Calculated properties

| Compound | Symmetry | System | Functional | Remark | Mean atomic volume [Å^3/atom] | experiment |
|---|---|---|---|---|---|---|
| keatite (SiO$_{2}$) | P4$_{3}$2$_{1}$2, No. 96 | -4.5% [110] uniaxial strain | PET-OMat-S (machine-learned potential) | - | 14.5 | unstrained SiO2 (P41212): volume = 13.34 Å³/atom (diffraction) |
| Ga3 Pt2 Y2 | C2/m, No. 12 | - | SevenNet-l3i5 (machine-learned potential) | - | 19.4 | - |
| La4 Ni1 O8 | Cmmm, No. 65 | - | PET-OMAD-S (machine-learned potential) | - | 13.7 | - |
| Fe3 Sn1 | P6$_{3}$/mmc, No. 194 | - | DFT-PBEsol | - | 13.2 | volume = 13.98 Å³/atom (diffraction) |
| Ge1 Mn3 | Pm$\bar{3}$m, No. 221 | -1.5% [001] uniaxial strain | DFT-r2SCAN | doubtful | 13.5 | - |
| Al1 O1 | Imm2, No. 44 | -3% isotropic strain within the (010) plane | DFT-r2SCAN | - | 14.0 | - |
| LaYSbBi | R3m | -2% uniaxial strain along [11-20] | DFT-PBEsol | - | 31.6 | - |
| scotlandite (PbSO$_{3}$) | - | - | DFT-r2SCAN | - | 14.7 | volume = 14.77 Å³/atom (diffraction) |
| Rh1 V1 | P4/mmm, No. 123 | under an applied pressure of 6 GPa | SCAN | - | 13.0 | Rh1 V1 (P4/mmm) at ambient pressure: volume = 13.58 Å³/atom (diffraction) |
| Fe1 Na2 O4 Tl1 | P2/m, No. 10 | - | DFT-r2SCAN | - | 12.0 | - |
| Ba1 O3 Sn1 | R$\bar{3}$, No. 148 | under an applied pressure of 10 GPa | mBEEF | - | 15.0 | Ba1 O3 Sn1 (Pm-3m) at ambient pressure: volume = 13.87 Å³/atom (diffraction) |
| Ru2Ta2C3 | C2/m | - | HSE03 | - | 11.6 | - |